Simulation summary

Task: estimate the DFT (r2SCAN) result for Zn4GeSi3N8 in P-4, No. 81.
Answer: CBM effective mass 0.30 m₀

Q: What does DFT (PBE) give for cubic strontium titanium oxide?
A: The CBM effective mass is 0.58 m₀.
Experimentally, it has an electron mass of 1.5 mₑ (a cyclotron mass, at a low temperature, by quantum oscillations, on electron-doped single crystals).

Q: What does r2SCAN+D3(BJ) give for InPS2Te2 in C2, No. 5?
A: The CBM effective mass is 0.40 m₀.

Q: What does LAK give for ZnCdSSe in P3m1, No. 156 (+2.4% [0001] uniaxial strain)?
A: The CBM effective mass is 0.17 m₀.